[hybrid DFT (HSE06)] Ba2LaO6Ru (P-1, no. 2): largest spin moment on one atom = 2.196 μB; vs measured: ordered moment 1.96 μB (powder, for Ru, neutron diffraction)
[PBE0-1/3] F3Gd (P63/mmc, no. 194): largest spin moment on one atom = 6.855 μB
[hybrid DFT (HSE06)] CrMoN4W2 (P-62m, no. 189) (remark: doubtful): largest spin moment on one atom = 2.438 μB
[DFT-PBEsol] CrPt5 (P4/mmm), +1% biaxial strain in the (001) plane (remark: doubtful): largest spin moment on one atom = 0.527 μB, magnetocrystalline anisotropy (positive for an easy axis) = 0.013 meV/atom
[vdW-DF] BaCaMnO4 (I4mm, no. 107), +1.5% uniaxial strain along [001]: largest spin moment on one atom = 2.546 μB
[hybrid DFT (HSE06)] Br5Cs2IMo (I4mm, no. 107) (remark: doubtful: the run may have ended in a false, metastable or unconverged electronic or spin state): largest spin moment on one atom = 1.865 μB
[hybrid DFT (HSE06)] AlNb2O8V (Cm, no. 8), spins alternating (110) planes: largest spin moment on one atom = 1.819 μB
[DFT (r2SCAN)] BaCu2EuF2Se2 (P4mm, no. 99), +2% biaxial strain in the (001) plane: largest spin moment on one atom = 6.568 μB
[LDA (VWN)] MnSe (P-3m1, no. 164), -1% biaxial strain in the (0001) plane: largest spin moment on one atom = 3.843 μB
[DFT (r2SCAN)] C30H16N9 (P-1, no. 2): largest spin moment on one atom = 0.088 μB
[PBEsol+U] Ba2NiO6W (Fm-3m, no. 225): largest spin moment on one atom = 1.768 μB; vs measured: ordered moment 2.3 μB (perovskite, for Ni, neutron diffraction)
[HSE12s] Br2OPu2S (P-4m2, no. 115): largest spin moment on one atom = 4.757 μB
[mBEEF] FeO6RuSr (P-31c, no. 163), -4.5% biaxial strain in the (0001) plane, other dimensions held: largest spin moment on one atom = 2.375 μB
[DFT (r2SCAN)] Cs2KVBr6 (Fm-3m), spins alternating (001) planes: largest spin moment on one atom = 1.961 μB
[r²SCAN+D3(BJ)] alpha-O (C2/m, no. 12), +2% uniaxial strain along [010], other dimensions held: largest spin moment on one atom = 0.659 μB
[HSEsol] Mo2Se8TaV (P3m1, no. 156), +1.5% uniaxial strain along [11-20]: largest spin moment on one atom = 1.315 μB